Computed values

## IrAsTe (Pca2_1, no. 29), under uniaxial strain of -1.5% in the [010] direction
DFT-HSE06 results
onset of strong absorption (10 per μm): 2.468 eV
reflectance at 589 nm: 39.22 %
refractive index at 589 nm: 4.350
extinction coefficient at 589 nm: 0.075
refractive index at 193 nm: 2.124
extinction coefficient at 193 nm: 2.599

## Pt5Ni2 (I4/mmm, no. 139), under uniaxial strain of +1% in the [110] direction
DFT-PBEsol results
net moment: 0.22 μB/atom

## LaLuAsBi (R3m), on the lattice of LaLuSbBi
DFT-r2SCAN results
density of states within about 0.2 eV of the Fermi level: 0.091 states/eV per atom

## K2NaFeBr6 (Fm-3m)
DFT-r2SCAN results
remark: not the ground state; doubtful
hole mass (harmonic mean over directions): 1.157 m_e

## TiIr2Ga (I4/mmm, no. 139), under uniaxial strain of -1% in the [001] direction
DFT-r2SCAN results
computed band gap: 0.00 eV

## ordered PbZr0.5Ti0.5O3 (P4mm, no. 99)
DFT-PBEsol results
lowest optical phonon at the zone centre (negative if imaginary): -33.00 cm⁻¹
mean electronic relative permittivity: 6.737
long-wavelength refractive index (mean over directions): 2.596
birefringence (extraordinary less ordinary index): -0.081
lab value: PbZr0.5Ti0.5O3 (alloy, P4mm): refractive index = 2.54 (film, ellipsometry at 633 nm); PbZr0.5Ti0.5O3 (perovskite, P4mm): electronic permittivity = 5.64 (film, spectroscopic ellipsometry)

## Si7C (Pm, no. 6), at 5 gigapascals
DFT-PBEsol results
density of states within about 0.2 eV of the Fermi level: 0.111 states/eV per atom

## Mg2Pb3S3Se2 (Imm2), at 2 GPa
MACE-MPA-0 (machine-learned potential) results
volume: 24.0 Å³/atom

## RuBi2 (Pnnm, no. 58)
SCAN results
volume: 23.7 Å³/atom

## CsRbHgTe (P-43m, no. 215)
PET-OMAD-S (machine-learned potential) results
volume: 40.2 Å³/atom

## Ba4Pd (Pm-3m, no. 221), at the lattice parameters of Ba4Ni
MS-B86bl results
density of states within about 0.2 eV of the Fermi level: 0.817 states/eV per atom

## Si2H2Cl4 (P2_1/c, no. 14)
HSE06+D3 results
remark: doubtful
hole mass (harmonic mean over directions): 5.987 m_e

## Ru2RhAl3 (P4/mmm, no. 123)
PET-OMAD-S (machine-learned potential) results
energy of formation: -0.81 eV/atom

## Be4FePb (F-43m, no. 216)
DFT-r2SCAN results
density of states within about 0.2 eV of the Fermi level: 0.167 states/eV per atom

## C3NH5Cl, nanosheet
DFT-HSE06 results
remark: doubtful: two programs disagree under PBEsol
lattice constant a: 5.265 Å

## Na3CrBr6 (P-31c, no. 163), at the lattice parameters of Na3CrCl6
r²SCAN+rVV10 results
computed band gap: 2.44 eV